Simulation summary

We ran r2SCAN+rVV10 on Ta3Nb [Fm-3m, no. 225] and found that its cell volume per atom is 17.9 Å³/atom.

When RbCuHfTe3 [Cmcm, no. 63] is calculated with HSE06, the cell volume per atom is 31.2 Å³/atom.

We ran r²SCAN on Ho5S4 [R-3m, no. 166] and found that its cell volume per atom is 22.1 Å³/atom.

We ran r²SCAN on Ni3As2 [Pm, no. 6] (spin-paired calculation) and found that its cell volume per atom is 13.5 Å³/atom.

We ran r2SCAN+rVV10 on Li3Cd2In3 [R3m, no. 160] and found that its cell volume per atom is 20.2 Å³/atom.

When Sr7Tl3N2 [Cmmm, no. 65] is calculated with r²SCAN, the cell volume per atom is 29.9 Å³/atom.

We ran r2SCAN+rVV10 on AsTe [Fm-3m, no. 225] and found that its cell volume per atom is 25.4 Å³/atom.

When BaMg4Ag [Pmma, no. 51] is calculated with r²SCAN, the cell volume per atom is 27.8 Å³/atom.

We ran r²SCAN on Sr2LaTa3O11 [Immm, no. 71] and found that its cell volume per atom is 14.3 Å³/atom. In the lab, Sr2LaTa3O11 (Immm) shows a volume of 13.71 Å³/atom (diffraction).

We ran r2SCAN+rVV10 on K2C2O4 [Pbam, no. 55] and found that its cell volume per atom is 13.8 Å³/atom. Experiment gives it a volume of 14.35 Å³/atom (diffraction).

We ran r²SCAN on Ni4SiB [P21/m, no. 11] and found that its cell volume per atom is 9.8 Å³/atom.

We ran r2SCAN+U on NaMnO2 [Pmmn] and found that its cell volume per atom is 10.8 Å³/atom. In the lab, it shows a volume of 10.84 Å³/atom (diffraction).

When Cu3Ag2 [P4/nmm, no. 129] is calculated with r²SCAN, the cell volume per atom is 13.8 Å³/atom.

When ZnAlAsS [R3m] is calculated with HSE06+D3, the cell volume per atom is 20.7 Å³/atom.

We ran r²SCAN on Hf3Rh [Cmcm, no. 63] and found that its cell volume per atom is 20.2 Å³/atom.

We ran r²SCAN on Ce4As3 [I-43d, no. 220] and found that its cell volume per atom is 27.0 Å³/atom.

We ran r2SCAN+rVV10 on YGeTe3 [R-3, no. 148] and found that its cell volume per atom is 33.6 Å³/atom.

When ThRh2Au [P4/mmm, no. 123] is calculated with r²SCAN, the cell volume per atom is 18.3 Å³/atom.

We ran r2SCAN+rVV10 on Tb4GeTe3 [Cmmm, no. 65] and found that its cell volume per atom is 28.4 Å³/atom.

We ran r²SCAN on Co2B [I4/mcm, no. 140] and found that its cell volume per atom is 8.6 Å³/atom. When it is measured, the volume is 8.85 Å³/atom (diffraction).

When MgZnS2 [Pna21, no. 33] is calculated with r²SCAN, the cell volume per atom is 21.1 Å³/atom.

When Sr2Nb2O7 [Cmc21] is calculated with HSE06, the cell volume per atom is 13.9 Å³/atom. As measured, it has a volume of 13.58 Å³/atom (diffraction).

We ran r²SCAN on ErFe4Ge2 [Pnnm, no. 58] and found that its cell volume per atom is 14.8 Å³/atom.

We ran r²SCAN on BiIrO4 [P21/c, no. 14] and found that its cell volume per atom is 12.6 Å³/atom.